We ran HSE06 on cubic HfAg₂TeO₆ (No. 225) and found that its computed energy band gap is 3.4 eV.

We ran HSE06+D3 on orthorhombic AuS₂Cl (No. 20) (uniaxial strain ε = -1% along [100]) (remark: doubtful: the k-points may have missed a band edge, or a crossing of bands) and found that its computed energy band gap is 1.8 eV.

When monoclinic Mo₂Se₃Te (No. 6) is calculated with BEEF-vdW, the computed energy band gap is 0.0 eV. When Mo2Se3Te (alloy, P63/mmc) is measured, the optical gap is 1.42 eV (1 layer, photoluminescence peak).

When Sc2GeO5 (C2/c) (+2% uniaxial strain along [010]) is calculated with HSE06, the computed energy band gap is 6.1 eV.

When hexagonal CoNi₃ (No. 194) ((0001)-plane biaxial strain: +2.4%, cell clamped out of plane) is calculated with HISS, the computed energy band gap is 0.0 eV.

When triclinic FeCuBr₂I₂ (No. 1) is calculated with r2SCAN+rVV10, the computed energy band gap is 0.8 eV.

We ran r2SCAN+rVV10 on PtIn2SnO6 (R3) and found that its computed energy band gap is 0.0 eV.

We ran r2SCAN+rVV10 on tetragonal Ga₂AuRuLa (No. 129) and found that its computed energy band gap is 0.0 eV.

When orthorhombic BiGa₂Sr₂ (No. 65) is calculated with BLYP, the computed energy band gap is 0.0 eV.

When rhombohedral SnAl₂I₆ (No. 146) is calculated with B3PW91, the computed energy band gap is 3.2 eV.

We ran r2SCAN on tetragonal SnGa₄Zn₃Sr₂ (No. 115) and found that its computed energy band gap is 0.0 eV.

We ran TPSSh on triclinic C₁₆H₁₀O₄S₁₀ (No. 2) (P = 2 GPa) and found that its computed energy band gap is 1.2 eV.